DFT results

## ordered Mg0.5Cd0.5Se in P3m1, neutral Mg vacancy, 36-atom cell, from the pure elements
DFT-r2SCAN results
formation energy: 5.6 eV

## TlBiSeTe(11-20) surface in R3m, 8.7 Å film
DFT-PBE results
electron affinity: 3.6 eV

## ordered AlP0.8As0.2(100) surface in I-4, 17.6 Å film
revTPSS results
theoretical band gap: 0.6 eV

## NaYBi in I4/mmm
DFT-PBE results
remark: doubtful: it includes the strain energy of another functional's geometry
formation energy: -0.4 eV per atom

## GaP (gallium phosphide)
revPBE results
theoretical band gap: 1.7 eV
experiment: band gap = 2.26 eV (300 K)

## Li4Mg(100) surface in C2/m, 20.5 Å film
DFT-PBE results
remark: doubtful: it includes the strain energy of another functional's geometry
surface energy: 0.6 J/m²

## Fe3NiAs2 in Pmn21
DFT-PBEsol results
theoretical band gap: 0.0 eV

## PdAu2(001) surface in I4/mmm, 18.1 Å film
DFT-r2SCAN results
remark: doubtful: the k-mesh, or the interpolation on it, may be too coarse
density of states within about 0.2 eV of the Fermi level: 0.365 states/eV per atom